Calculated properties

We ran PBEsol on CuFe5Se6 (P-3m1) and found that its total magnetic moment per atom is 0.4 Bohr magnetons per atom. When CsCdBr3 (cesium cadmium bromide) (P63/mmc, #194) (+0.5% uniaxial strain along [0001]) is calculated with PBEsol (remark: doubtful), the harmonic mean of the directional hole effective masses is 0.924 m_0. When SnSi5C6 (Cm, #8) (-1.2% biaxial strain in the (001) plane) is calculated with PBE, the harmonic mean of the directional hole effective masses is 0.556 m_0. When KScZr2O6 (Pmm2) is calculated with optB86b-vdW, the average electron effective mass is 2.77 m_0. We ran SevenNet-l3i5 (machine-learned potential) on ordered ZnSe0.75Te0.25 (P3m1, #156) and found that its lowest q = 0 optical phonon frequency ν_opt (minus sign if imaginary) is 32.23 cm^-1. We ran mBJ on ordered RuGe0.75Si0.25 (R3, #146) and found that its computed band gap Eg is 0.2 eV. We ran GLLB-SC on ordered In0.5Al0.5Sb (Cm, #8) and found that its computed band gap Eg is 1.1 eV. When MgCdZn2Te4 (Pm) is calculated with PBE, the average electron effective mass is 0.10 m_0. When antifluorite Li6CoO4 is calculated with MACE-MPA-0 (machine-learned potential), the cell volume per atom is 9 Å³ per atom. We ran PBEsol on ordered K0.4Na0.6Cl (I4/mmm, #139) (remark: without LO-TO splitting) and found that its highest-frequency Γ mode without LO–TO splitting is 231 cm^-1. We ran PBE on SrI2 (Pnma) and found that its lattice parameter a is 12.57 Å, its length of lattice vector b is 5.040 Å, its c-axis lattice parameter is 8.514 Å, its D_calc is 4.204 g/cm^3, its ⟨dNN⟩ is 3.357 Å and its minimum first-shell distance around Sr is 3.332 Å. Measurements on it find a = 12.328, b = 4.92, c = 8.384 Å (diffraction, on the paper's own axes). Measurements on SrI2 (Pbca) find a density of 4.55 g/cm³. When MgCd2CoO4 (R3m) is calculated with CHGNet 0.3.0 (machine-learned potential) (remark: not the ground state; without LO-TO splitting), the highest-frequency Γ mode without LO–TO splitting is 495 cm^-1.